First-principles data

[vdW-DF2] T′-neodymium cuprate (I4/mmm) (remark: without LO-TO splitting): highest-frequency Γ mode without LO–TO splitting = 475 1/cm [expt.: highest zone-centre phonon = 511 cm⁻¹ (tetragonal T' structure, single crystal, infrared reflectivity)]
[PBE0] Heusler SnMnPd2: heat of formation = -0.7 eV per atom
[DFT (LDA)] YB4 (yttrium tetraboride) (P4/mbm): lattice parameter along the a axis = 7.007 Å, unit cell dimension c = 3.957 Å [expt.: a = 7.111, c = 4.017 Å]
[rVV10] Cu2MgSiS4 (Pmn21): heat of formation = -0.8 eV per atom
[BEEF-vdW] post-perovskite calcium iridate: bulk modulus B = 149 GPa [expt.: bulk modulus = 180.2 GPa (powder, in situ x-ray diffraction under pressure)]
[r²SCAN+D3] Ag5CsTe3 (P4_2/mnm): average volume per atom = 27 A^3/atom [expt.: volume = 27.51 Å³/atom (diffraction)]
[DFT (r2SCAN)] kotoite (magnesium orthoborate): ε(0) = 7 [expt.: static permittivity = 7.2 (powder, microwave dielectric measurement)]
[optB86b-vdW] NiGd (Cmcm): lattice parameter along the a axis = 3.710 Å, lattice parameter b = 10.249 Å, unit cell dimension c = 4.200 Å [expt.: a = 3.764, b = 10.329, c = 4.242 Å (diffraction, on the paper's own axes)]
[DFT-PBEsol] CoB (cobalt monoboride) (Pnma): total magnetic moment per atom = 0.0 Bohr magnetons per atom
[DFT (r2SCAN)] YAG (YAG): ε(0) = 11 [expt.: static permittivity = 10.6 (garnet, single crystal, 289 K, at 20.2 GHz)]
[RPBE] MoBr3 (molybdenum tribromide) (Pmmn) (remark: it relaxed far from the starting structure): heat of formation = -0.6 eV per atom [expt.: MoBr3 (phase not stated): formation enthalpy = -284 kJ/mol (298 K)]
[RPBE] beta-cadmium diphosphide (P4_32_12): heat of formation = -0.2 eV per atom
[optB88-vdW] braunite (Mn7SiO12): computed min. direct gap = 0.17 eV
[PBE0] SbTeI (C2/m): computed electronic band gap = 1.9 eV [expt.: SbTeI (phase not stated): optical gap = 1.28 eV (in the basal plane, E perpendicular to c)]
[hybrid DFT (HSE06)] La2Ti2O7 (lanthanum dititanate) (P2_1): lattice parameter along the a axis = 7.737 Å, lattice parameter b = 5.552 Å, unit cell dimension c = 13.111 Å, β = 98.50 degrees [expt.: a = 7.809, b = 5.546, c = 13.014 Å (powder diffraction, on the paper's own axes)]
[B3LYP] TbPO4 (I41/amd): bulk modulus B = 140 GPa